Calculated properties

C28H14O6 (P21/c), at 2 GPa
functional: HSE06+D3(BJ)
calculated electronic band gap: 1.05 eV

kyanite (Al2SiO5) (No. 2), -1.5% strain applied along the [010] axis
functional: PET-OMat-S (machine-learned potential)
strain energy per atom: 2.101 meV per atom
uniaxial stress σ (positive in tension): -4.752 GPa

MgMn3SeSTe2 (Cm), on the lattice of MgCd3SeSTe2
functional: GW (G₀W₀@r²SCAN)
calculated electronic band gap: 1.84 eV

ZnSiO3 (No. 62), keeping the ZnGeO3 lattice
functional: HSE06
strong-absorption edge at α = 10 × 10⁴ cm⁻¹: 5.890 eV
reflectance at 589 nm: 9.715 %
refractive index at 589 nm: 1.906
extinction coefficient κ (λ = 589 nm): 0.000
refractive index at 193 nm: 2.218
extinction coefficient κ (λ = 193 nm): 0.220
measured: unstrained ZnSiO3 (amorphous): refractive index = 1.65 (at 589 nm)

CaAuZn2Ga (No. 107), keeping the SrAuZn2Ga lattice
functional: PBEsol+D3(BJ)
DOS near E_F (about ±0.2 eV): 0.467 states/eV per atom

AsS (C2/c), at 4.5 GPa
functional: GW (G₀W₀@r²SCAN)
calculated direct gap E_g,dir: 1.735 eV

Ti6Ga2S (No. 225)
functional: r2SCAN
volume: 16.7 Å^3/atom

Cd2Zn5S5Se2 (No. 160)
functional: Stillinger-Weber (force field)
remark: without LO-TO splitting
highest-frequency Γ mode without LO–TO splitting: 451 1/cm

CuInSnTeSe3 (No. 1), -1.2% strain applied along the [010] axis
functional: PBEsol
calculated direct gap E_g,dir: 0.151 eV

B1 ZnTe
functional: PET-OMAD-S (machine-learned potential)
formation energy per atom: -0.17 eV/atom
measured: ZnTe (F-43m): formation enthalpy = -28.1 kcal/mol (298 K)

Ba3In2O6 (I4/mmm), -0.8% biaxial strain in the (001) plane
functional: SCAN
volume: 17.1 Å^3/atom
measured: unstrained Ba3In2O6 (I4/mmm): volume = 17.29 Å³/atom (diffraction)

TaPd7 (No. 12)
functional: HSE06
calculated electronic band gap: 0.00 eV